rhombohedral KBe2BO3F2 in No. 155; DFT (PBEsol); lattice constant a 4.428 Å; lattice constant c 18.87 Å; vs experiment: a = 4.427, c = 18.744 Å
monoclinic ordered Ag2Se0.5Te0.5 in No. 7; DFT (r2SCAN); lattice constant a 7.807 Å; lattice constant b 4.458 Å; lattice constant c 8.967 Å; density 8.095 g/cm³; mean distance to the nearest neighbour 2.760 Å; β of the conventional cell 123.0 °
monoclinic ordered Mg0.5Zn0.5Se in No. 8; DFT (PBE); lattice constant a 7.174 Å; lattice constant b 4.143 Å; lattice constant c 13.59 Å; density 4.073 g/cm³; mean distance to the nearest neighbour 2.520 Å; mean distance from Se to its 4 nearest neighbours 2.541 Å
tetragonal MnHg2S3 in No. 119, substitutional Tl impurity at the Hg site, 1-in-8 replacement; DFT (PBEsol); lattice constant a 4.041 Å; lattice constant c 17.36 Å; mean distance from the doped site to its 4 nearest neighbours 2.670 Å; change in volume per atom 1.514 %
cubic LiYCu4 in No. 216, substitutional Ag impurity at the Cu site, 1-in-16 replacement; DFT (PBEsol); lattice constant a 7.095 Å; mean distance from the doped site to its 6 nearest neighbours 2.582 Å; change in volume per atom 1.978 %
monoclinic SiO2 in No. 5, substitutional Ga impurity at the Si site (site 2 of 3), 1-in-8 replacement; DFT (PBE); lattice constant a 7.751 Å; lattice constant b 12.31 Å; lattice constant c 5.015 Å; mean distance from the doped site to its 4 nearest neighbours 1.834 Å; change in volume per atom 3.228 %
rhombohedral In7Te10 in No. 155; DFT (PBEsol); lattice constant a 14.86 Å; lattice constant c 18.88 Å; vs experiment: a = 14.873, c = 18.91 Å (diffraction)
monoclinic Pb6S3SeTe2 in No. 10; DFT (PBE); lattice constant a 7.642 Å; lattice constant b 4.411 Å; lattice constant c 10.81 Å; density 7.628 g/cm³; mean distance to the nearest neighbour 3.074 Å; β of the conventional cell 90.02 °
zinc-blende ZnO, substitutional N impurity at the O site, 3.7% N substitution; DFT (r2SCAN); lattice constant a 4.563 Å; mean distance from the doped site to its 4 nearest neighbours 1.935 Å; change in volume per atom -0.051 %
delta′-NbN; DFT (PBEsol); lattice constant a 2.958 Å; lattice constant c 5.504 Å; density 8.516 g/cm³; mean distance to the nearest neighbour 2.193 Å; shortest distance between two atoms 2.193 Å; vs experiment: a = 2.968, c = 5.535 Å (δ', anti-NiAs type, nominal formula, NbNx); NbN (NaCl type, Fm-3m): density 8.4 g/cm³
trigonal Pb3S2Se in No. 164; DFT (PBEsol); lattice constant a 4.215 Å; lattice constant c 10.32 Å; density 7.999 g/cm³; mean distance to the nearest neighbour 2.967 Å; shortest distance between two atoms 2.953 Å
monoclinic ZnCr2O2Se2 in No. 8, substitutional Bi impurity at the Se site (site 2 of 3), 1-in-8 replacement; DFT (PBEsol); lattice constant a 12.18 Å; lattice constant b 6.516 Å; lattice constant c 6.581 Å; mean distance from the doped site to its 4 nearest neighbours 2.755 Å; change in volume per atom 1.800 %
trigonal Al2BAs3 in No. 156; DFT (PBEsol); lattice constant a 3.801 Å; lattice constant c 9.510 Å; density 4.040 g/cm³; mean distance to the nearest neighbour 2.267 Å; shortest distance between two atoms 2.073 Å
HgBa2CuO4 in P4/mmm; DFT (PBEsol); lattice constant a 3.871 Å; lattice constant c 9.626 Å; vs experiment: a = 3.878, c = 9.507 Å
monoclinic MoP2 in No. 12; DFT (PBEsol); lattice constant a 8.437 Å; lattice constant b 3.124 Å; lattice constant c 7.445 Å; density 6.123 g/cm³; mean distance to the nearest neighbour 2.380 Å; β of the conventional cell 119.2 °; vs experiment: c = 7.472 Å (X-ray diffraction, on the paper's own axes)
tetragonal ordered Hf0.25Zr0.75O2 in No. 121; DFT (PBEsol); lattice constant a 5.060 Å; lattice constant c 10.33 Å; density 7.284 g/cm³; mean distance to the nearest neighbour 2.068 Å; mean distance from Zr to its 4 nearest neighbours 2.077 Å